First-principles data

BaTiSi3O9 [P-6c2] by PBE0 -> aggregate shear modulus 62.7 GPa, isotropic Young's modulus 160 GPa, polycrystalline Poisson's ratio ν 0.277, second-order elastic constant C11 196 GPa, second-order elastic constant C12 67.3 GPa, second-order elastic constant C13 82.7 GPa
wolframite InTaO4 [P2/c] by DFT-LDA -> aggregate shear modulus 74.6 GPa, isotropic Young's modulus 198 GPa, polycrystalline Poisson's ratio ν 0.329, second-order elastic constant C11 272 GPa, second-order elastic constant C12 167 GPa, second-order elastic constant C13 160 GPa
rock-salt CrN [Fm-3m] by DFT (PBE) -> aggregate shear modulus 153 GPa, isotropic Young's modulus 381 GPa, polycrystalline Poisson's ratio ν 0.247; vs expt.: Young's modulus = 400 GPa (B1-NaCl); CrN (Fm-3m): Poisson's ratio = 0.22 (film)
MnSiO3 clinopyroxene by r²SCAN+rVV10 -> aggregate shear modulus 48.6 GPa, isotropic Young's modulus 123 GPa, polycrystalline Poisson's ratio ν 0.269, second-order elastic constant C11 209 GPa, second-order elastic constant C12 94.7 GPa, second-order elastic constant C13 83.2 GPa
chalcopyrite CdSnAs2 [I-42d] by rVV10 -> aggregate shear modulus 20.9 GPa, isotropic Young's modulus 54.5 GPa, polycrystalline Poisson's ratio ν 0.306, second-order elastic constant C11 64.9 GPa, second-order elastic constant C12 38.2 GPa, second-order elastic constant C13 38.3 GPa; vs expt.: Young's modulus = 75.3 GPa
rock-salt CaTe by optB88-vdW -> aggregate shear modulus 25.9 GPa, isotropic Young's modulus 63.8 GPa, polycrystalline Poisson's ratio ν 0.233, second-order elastic constant C11 91.9 GPa, second-order elastic constant C12 13.8 GPa, second-order elastic constant C13 13.8 GPa
zircon-type HoPO4 by LAK -> aggregate shear modulus 65.4 GPa, isotropic Young's modulus 172 GPa, polycrystalline Poisson's ratio ν 0.314, second-order elastic constant C11 279 GPa, second-order elastic constant C12 33.1 GPa, second-order elastic constant C13 108 GPa; vs expt.: Young's modulus = 170 GPa (polycrystal, 98% dense), Poisson's ratio = 0.299 (polycrystal, 98% dense)
eitelite Na2Mg(CO3)2 by vdW-DF2 -> aggregate shear modulus 37.4 GPa, isotropic Young's modulus 95.1 GPa, polycrystalline Poisson's ratio ν 0.271, second-order elastic constant C11 171 GPa, second-order elastic constant C12 44.9 GPa, second-order elastic constant C13 28.8 GPa